DFT results

PBE+D3(BJ) predicts that Sb4Se5S (Pmn21) has a calculated band gap of 0.82 eV.

HSE03 gives rhombohedral barium titanium oxide (R3m, #160) a calculated band gap of 3.77 eV. As measured, BaTiO3 (perovskite) has a band gap of 3.2 eV (approximate, undoped).

WC gives cobalt metal (Fm-3m, #225) a calculated band gap of 0.00 eV. Experiment gives it a band gap of 0 eV (A1, metallic, no gap).

LDA gives the (100) surface of Ga3Al2As5 (Imm2) (4.1 Å film) a calculated band gap of 1.71 eV. When Al0.40Ga0.60As (alloy, F-43m) is measured, the band gap is 1.92 eV (film, 296 K, band-edge photoluminescence peak energy, composition by AES).

GGA-PBE gives the (001) surface plane of rock-salt scandium(III) nitride (Fm-3m, #225) (20.3 Å film) a calculated band gap of 0.00 eV. Measurements on bulk ScN (Fm-3m) find a band gap of 0.9 eV.

HSE06@PBE predicts that InGaSe2 (P3m1) has a calculated band gap of 0.99 eV.

GGA-PBEsol gives a film, in (110) orientation, of cadmium(II) selenide (about 8 Å thick, with S for the outermost Se) a calculated band gap of 0.35 eV.

LDA predicts that the (110) surface plane of stishovite (silicon(IV) oxide) (14.8 Å film) has a calculated band gap of 3.95 eV. When bulk SiO2 (P42/mnm) is measured, the optical gap is 8.75 eV (single crystal, 290 K, optical absorption threshold).

HSE06@PBE gives CuAu-ordered AlGaN2 a calculated band gap of 4.18 eV.

HSE06@PBE gives Ba3SrNb2O9 (P-3m1, #164) a calculated band gap of 4.87 eV.

GGA-PBEsol gives a film, in (100) orientation, of Na3Sn (about 10 Å thick, with Cd for the outermost Na) a calculated band gap of 0.00 eV.

GGA-PBEsol predicts that Na3AgI4 (P-43m, #215) has a calculated band gap of 2.85 eV.